According to DFT (PBEsol), lanthanum titanium cobalt oxide (La2TiCoO6) (Fm-3m, No. 225) has a theoretical band gap of 0.00 eV.
At the DFT (PBE) level, HfTaC2 (R-3m) (+0.8% uniaxial strain along [1-100]) shows a theoretical band gap of 0.00 eV.
According to GW (G0W0@LDA), cubic perovskite GeTiO3 (remark: doubtful: the step to a band edge, which was taken from another method's bands, may not hold here) has a theoretical band gap of 3.21 eV.
According to HSE06@PBE, Ba2ZrSnO6 (P4/mmm) (at 8 GPa) has a theoretical band gap of 4.51 eV. Measurements on BaZr0.5Sn0.5O3 (alloy, Pm-3m) at ambient pressure find a band gap of 4.2 eV (UV-vis diffuse reflectance at room temperature).
At the r2SCAN+rVV10 level, gallium aluminum nitride (Ga3AlN4) (Cm, No. 8) shows a theoretical band gap of 3.02 eV. In experiments on Al0.25Ga0.75N (alloy, amorphous), the optical gap is 4.1 eV (film, from transmission cutoff near 300 nm, UV-visible transmission).
At the DFT (PBE) level, hafnium zirconium titanium nitride (Hf3Zr2TiN6) (Cm, No. 8) (+1% uniaxial strain along [100]) shows a theoretical band gap of 0.00 eV.
According to DFT (PBE), tantalum niobium oxide (TaNbO5) (Pmc21, No. 26) (+1.5% uniaxial strain along [010]) has a theoretical band gap of 2.69 eV.
At the hybrid DFT (HSE06) level, As1 Ga1 In1 P1 (R3m, No. 160) shows a theoretical band gap of 0.72 eV.